Simulation summary

PBEsol run on hexagonal lutetium oxysulfide (P6_3/mmc), in the Sc2O2S lattice finished: calculated energy band gap = 2.89 eV; vs expt.: Lu2O2S (P-3m1): optical gap 4.48 eV (at an unstated temperature, by diffuse reflectance, on a powder)